{"formula": "ScGaTa2O8", "sg": "Imm2", "xc": "PBE", "calculated minimum direct band gap [eV]": 2.385}
{"formula": "fluorite TiO₂", "xc": "LAK", "calculated minimum direct band gap [eV]": 2.307, "experiment": "TiO2 (anatase, I41/amd): smallest direct gap 3.98 eV (experiment quoted from earlier work)"}